Benchmark for BaSe2 (C2/c)

### Volume
| source | value | notes |
|---|---|---|
| AM05 | 32.48 Å³/atom | calculated |
| DFT (PBE) | 33.9 Å³/atom | calculated |
| PET-OMAD-S+D3(BJ) (machine-learned potential) | 29.71 Å³/atom | calculated |
| DFT-LDA | 30.92 Å³/atom | calculated |
| PET-OMAD-S (machine-learned potential) | 31.54 Å³/atom | calculated |
| optB88-vdW | 34.28 Å³/atom | calculated |
| PET-MAD-S 1.6 (machine-learned potential) | 33.67 Å³/atom | calculated |
| r2SCAN meta-GGA | 33.74 Å³/atom | calculated |
| vdW-DF3-opt2 | 32.7 Å³/atom | calculated |
| r2SCAN+D3(BJ) | 33.01 Å³/atom | calculated |
| PBE+D3 | 33.07 Å³/atom | calculated |
| DFT (PBEsol) | 31.75 Å³/atom | calculated |
| HSE06 hybrid DFT | 33.65 Å³/atom | calculated |
| WC | 32.23 Å³/atom | calculated |
| measured | 33.10 Å³/atom | diffraction |

### Density
| source | value | notes |
|---|---|---|
| DFT-LDA | 5.321 g/cm³ | calculated |
| r2SCAN meta-GGA | 4.84 g/cm³ | calculated |
| HSE06 hybrid DFT | 4.857 g/cm³ | calculated |
| DFT (PBEsol) | 5.123 g/cm³ | calculated |
| r2SCANh | 4.85 g/cm³ | calculated |
| r2SCAN+rVV10 | 4.96 g/cm³ | calculated |
| DFT (PBE) | 4.814 g/cm³ | calculated |
| measured | 4.94 g/cm³ | ThC2 type, X-ray diffraction |